ordered RhIn$_{0.5}$Al$_{0.5}$ (P4/mmm, no. 123)
functional: r²SCAN+rVV10
density: 9.81 g/cm³
energy above competing phases: 26 meV/atom
cohesive energy: 5.33 eV/atom
states at Fermi level: 0.30 per eV per atom

Ge$_{5}$Ir$_{2}$(100) slab (C2/c, no. 15)
functional: BEEF-vdW, on RPBE's structures
adsorption energy of H by BEEF-vdW: 0.02 eV
adsorption energy of CO by BEEF-vdW: -0.94 eV
adsorption energy of H less that of CO by BEEF-vdW: 0.97 eV

CuPF6 (R-3)
functional: DD-r²SCANH with spin-orbit coupling
theoretical band gap: 7.52 eV

Cu$_{4}$O$_{5}$ (P$\bar{4}$m2, no. 115)
functional: PBEsol
volume: 10.9 Å³/atom

As$_{6}$Li$_{18}$O$_{25}$ (P1, no. 1)
functional: r²SCAN+rVV10
formation energy: -2.03 eV/atom

Ba$_{2}$Cu$_{2}$O$_{5}$Sc$_{2}$Se$_{2}$Sr (Cmmm, no. 65)
functional: r²SCAN
magnetic moment: 0.00 μB/atom

BiSe$_{2}$(10$\bar{1}$2) slab (P$\bar{3}$m1, no. 164)
functional: r²SCAN+rVV10
surface energy: 0.21 J/m2

Ga$_{2}$Ge$_{2}$O$_{7}$ (P2$_{1}$/c, no. 14)
functional: a search for surface states (r²SCAN)
theoretical gap at the face: 3.14 eV

AlAs (P6$_{3}$, no. 173)
functional: r²SCAN+rVV10
shear modulus: 39 GPa
Young's modulus: 98 GPa
measured: AlAs (F-43m): shear modulus = 42.4 GPa, Young's modulus = 116 GPa

AlSbTeZn (Cc, no. 9)
functional: an optimally tuned hybrid (PBE-based, with a spin-orbit correction)
theoretical excess of the least direct gap over the band gap, by the optimally tuned hybrid: 0.05 eV

Al$_{6}$O$_{24}$Pb$_{2}$Si$_{6}$Sn (P3, no. 143)
functional: r²SCAN
remark: with most of the surface rearranged
flatness of the equilibrium shape: 1

chalcopyrite InAlAs2 (I-42d), (102) surface
functional: r²SCAN
surface energy: 0.71 J/m2

AlAs$_{8}$Ga$_{2}$In$_{5}$(213) slab (I$\bar{4}$m2, no. 119)
functional: r²SCAN
remark: may be polar
surface energy: 0.77 J/m2

ordered MoSe$_{0.5}$S$_{1.5}$ (P3m1, no. 156)
functional: HSE06
theoretical band gap: 1.24 eV
measured: MoSe0.5S1.5 (alloy, P63/mmc): optical gap = 1.79 eV (1 layer, photoluminescence)

NaLi2SrCaPN4 (P21)
functional: r²SCAN+U, at the ground state's structure
estimated depth of Ce³⁺'s 5d level below the conduction band: 0.77 eV

AlPt$_{8}$ (P$\bar{3}$1m, no. 162)
functional: r²SCAN
shear modulus: 66 GPa
Young's modulus: 183 GPa

K2ZnS2 (Ibam)
functional: r²SCAN
bulk modulus: 29 GPa

Mg$_{3}$MoO$_{6}$ (R3, no. 146)
functional: r²SCAN
density: 4.20 g/cm³
energy above competing phases: 44 meV/atom
cohesive energy: 5.42 eV/atom

As$_{4}$CsPd$_{6}$Rh$_{4}$Zn$_{4}$ (P4/mmm, no. 123)
functional: r²SCAN+rVV10
shear modulus: 48 GPa
Young's modulus: 124 GPa

SScSe (P2$_{1}$/c, no. 14)
functional: r²SCAN
volume: 19.1 Å³/atom

HN$_{2}$O$_{2}$PRa$_{2}$ (Cmc2$_{1}$, no. 36)
functional: r²SCAN+rVV10
volume: 15.6 Å³/atom

CsCa7W8O31F (P1)
functional: r²SCANh
volume: 13.6 Å³/atom

Ta2BN (Cmcm)
functional: r²SCAN
density: 14.73 g/cm³
energy above competing phases: 101 meV/atom
cohesive energy: 7.74 eV/atom
states at Fermi level: 0.23 per eV per atom

CuAl2-type FeGe$_{2}$
functional: r²SCAN
mean energy of a set of vacancies: 1.29 eV

AgB$_{2}$LiS$_{4}$(100) slab (I$\bar{4}$, no. 82)
functional: r²SCAN
surface energy: 0.47 J/m2

CoKO$_{2}$ (P4/nmm, no. 129)
functional: r²SCAN+U
volume: 14.3 Å³/atom
measured: volume = 14.36 Å³/atom (diffraction)

Al$_{7}$Ni(110) slab (Fm$\bar{3}$m, no. 225), spin polarization neglected
functional: r²SCAN
surface energy: 1.04 J/m2

RbTa8C4Se8 (P3m1), (0001) surface
functional: the study of adsorption in BEEF-vdW (on RPBE's structures)
spread of the adsorption energy of O over BEEF-vdW's ensemble: 0.10 eV

Nd$_{3}$Rb$_{3}$S$_{5}$Se(21$\bar{3}$0) slab (P6$_{3}$, no. 173)
functional: r²SCAN
surface energy: 0.58 J/m2

Cu$_{2}$PdRhSb$_{4}$Sn$_{8}$(001) slab (I4/mmm, no. 139)
functional: r²SCAN
surface energy: 0.25 J/m2

L21 GeRu$_{2}$V
functional: r²SCAN+rVV10
bulk modulus: 266 GPa

CaCs$_{2}$O$_{4}$Si (Pca2$_{1}$, no. 29)
functional: r²SCAN
magnetic moment: 0.00 μB/atom